Computed values

crystal  space group  case  functional  remark  result  expt.
MgSc2O  R-3m  -  HSE06  -  energy of formation -1.5 eV/atom  -
ZrMoTe4  Pmmn  -  r2SCAN+rVV10  -  lowest optical phonon at the zone centre (negative if imaginary) 18.00 cm⁻¹  -
PbSnCd2Ge2P2As2  #1  +0.8% (100) biaxial strain  MACE-MPA-0 (machine-learned potential)  without LO-TO splitting  top optical phonon 283 cm-1  -
Au2MgSrGe2  #164  -  PBEsol  -  resistivity times mean free path, ρλ (in the basal plane) 16.25 10⁻¹⁶ Ω m²; resistivity times mean free path, ρλ (along c) 18.88 10⁻¹⁶ Ω m²; Poisson's ratio (Hill average) 0.288; longitudinal speed of sound in a polycrystal 3.704 km/s; transverse speed of sound in a polycrystal 2.021 km/s; elastic Debye temperature 244.6 K  -
ZnHgCd2S4  #156  -  Stillinger-Weber (force field)  without LO-TO splitting  top optical phonon 445 cm-1  -
BiRh4Mn4Sb3  #215  -  mBEEF  doubtful: it includes the strain energy of another functional's geometry  energy of mixing from MnRhSb and MnRhBi in the F-43m structure 1.048 meV/atom  -
SnPb2Br6  #166  P = 2 GPa  r2SCAN+rVV10  -  change in volume -8.317 %  -
Al3GaBAs5  #160  -  AM05  doubtful: the gap is so narrow that the bands may be inverted  hole mass (harmonic mean over directions) 0.135 m_e  -
MgHg2Te3  Imm2  at 4 GPa  PBEsol+D3(BJ)  doubtful: it relaxed to a cell whose proportions differ from the given one's by over 8%  volume 31 Å³/atom  -
GaAsS4  #82  P = 4.5 GPa  r²SCAN  without LO-TO splitting  top optical phonon 422 cm-1  -
TaSi  P-6m2  -  HSE06  -  computed band gap 0.0 eV  -
ZnCuNiMg  #216  P = 7.5 GPa  PET-OMat-S (machine-learned potential)  without LO-TO splitting  top optical phonon 330 cm-1  -
ZnAu2Hf  #225  -  MACE-MPA-0 (machine-learned potential)  -  volume 18 Å³/atom  -
CuCeGe  #194  -  HSE06  -  density of states within about 0.2 eV of the Fermi level 0.132 states/eV per atom; spin polarisation near the Fermi level 46.10 %; largest spin moment on one atom 0.999 μB  ordered moment = 1.11 μB (for Ce, 1.5 K, neutron powder diffraction)
Sb4Al4P3As5  #8  -  r2SCAN+D3(BJ)-ATM  -  volume 26 Å³/atom  -
ZnHg3STe3  #160  -  LDA  -  elastic constant C44 13.50 GPa; Poisson's ratio (Hill average) 0.359; longitudinal speed of sound in a polycrystal 3.099 km/s; transverse speed of sound in a polycrystal 1.453 km/s; elastic Debye temperature 157.0 K  -